## rhombohedral LiInO2 (R-3m)
DFT (LDA) results
computed band gap: 2.32 eV
experimental value: LiInO2 (I41/amd): optical gap = 4.0 eV (from a Tauc plot, at an unstated temperature, by diffuse reflectance, on a powder)